DFT results

WMo3Te8 (space group Pm) was studied in PBE+D3(BJ), where its cell volume per atom equals 24.2 Å3/atom.

Hf3Si5C4Ge4 (space group Pm) was studied in PET-OMAD-S (machine-learned potential), where its cell volume per atom equals 14.6 Å3/atom.

Within GGA-PBEsol, ZrTa2C3 (space group C2/m) ((001) biaxial strain, ε = +2.25%) is found to have an a-axis length of 16.93 Å, a b-axis lattice constant of 3.262 Å, a unit-cell parameter c of 5.461 Å, a calculated density of 11.47 g/cm³, a mean NN distance of 2.257 Å and a shortest Ta–neighbor distance in the first coordination shell of 2.237 Å.

Within rVV10, Nb2Si3C3Sn2 (space group P3m1) is found to have an E_f of 0.38 eV atom⁻¹.

Within r²SCAN+D3(BJ), SnPtS4 (space group P3m1) is found to have a frequency of the lowest Γ-point optical mode (negative values denote imaginary frequencies) of 26.21 cm^-1, a direction-averaged optical dielectric constant of 9.077 and a n∞ (orientational average) of 3.013.

Si11GeN16 (space group P1) was studied in SevenNet-l3i5+D3(BJ) (machine-learned potential) (remark: without LO-TO splitting), where its highest phonon wavenumber at q = 0 (without LO–TO splitting) equals 1029 cm^-1.

TaTiC2 (space group P4/mmm) was studied in PET-OMAD-S (machine-learned potential), where its elastic stiffness c44 equals 130.6 GPa.

Within PBE+D3(BJ), BiSb3Se3Te3 (space group R3m) (-0.8% uniaxial strain along [100]) (remark: doubtful: the gap is so narrow that the bands may be inverted) is found to have a hole effective mass mh* harmonically averaged over directions of 0.106 m_e.

LiCuCl2 (space group R-3m) (under 12 GPa) was studied in GGA-PBE, where its electron effective mass equals 0.41 m_e.

Within rev-vdW-DF2, NbMo3Se8 (space group Imm2) is found to have a cell volume per atom of 21.4 Å3/atom.

TaNbS5 (space group Pm) was studied in PET-OMAD-S (machine-learned potential), where its cell volume per atom equals 23.9 Å3/atom.

GaAlN2 (space group P3m1) ((0001) biaxial strain, ε = -1.5%) was studied in HSE06@PBE, where its theoretical bandgap equals 3.79 eV.

Within GGA-PBE, HfZrS4 (space group P2_1/m) is found to have a theoretical bandgap of 1.08 eV.

Within r²SCAN, Sr2CuTeO6 (space group I4/m) (+2.4% biaxial strain in the (001) plane, other dimensions held) is found to have a net magnetization of 0.10 μB per atom.

Within LDA, ZrSnS3Te (space group P3m1) is found to have an electronic density of states near the Fermi level (within about 0.4 eV) of 0.243 states/eV per atom.

Within GGA-PBEsol, rhombohedral lithium nickel dioxide (+3.6% equibiaxial strain in (0001), other strain components zero) is found to have a mean NN distance of 2.025 Å, a shortest Ni–neighbor distance in the first coordination shell of 1.977 Å and a maximum distance from Ni to its first-shell neighbors of 1.977 Å.

Within GGA-PBE, SnSi2O6 (space group C2) ((010) biaxial strain, ε = +1.2%) is found to have an energy difference ΔE with respect to the unstrained lattice of 0.914 meV per atom and an average in-plane stress (σxx + σyy)/2 (tensile > 0) of 1.029 GPa.

Within LDA, CuIn (space group P4/mmm) (relaxed from Cmmm) is found to have an electronic density of states near the Fermi level (within about 0.2 eV) of 0.356 states/eV per atom.

In experiments on Si0.75Ge0.25 (diamond-type random alloy, Fd-3m), the highest zone-centre phonon is 502 cm⁻¹ (film, 300 K, Raman scattering). GeSi3 (space group P2/m) (+2.4% biaxial strain in the (001) plane) was studied in Tersoff (force field) (remark: without LO-TO splitting), where its highest phonon wavenumber at q = 0 (without LO–TO splitting) equals 510 cm^-1.

Sc3SnGe (space group Pm-3m) was studied in r²SCAN, where its theoretical bandgap equals 0.00 eV.

Hf4CN2 (space group Cmme) (under 2.5 GPa) was studied in PW91, where its electronic density of states near the Fermi level (within about 0.4 eV) equals 0.479 states/eV per atom.

Within GGA-PBEsol, YMn2GeC (space group Cmcm) (FM ordering) is found to have a cell volume per atom of 13.7 Å3/atom.

Within GGA-PBEsol, WMo3N4 (space group Cmce) (remark: doubtful: it includes the strain energy of another functional's geometry) is found to have an E_f of -0.58 eV atom⁻¹.

Within r²SCAN, HfRuN (space group Pm) is found to have a cell volume per atom of 13.3 Å3/atom.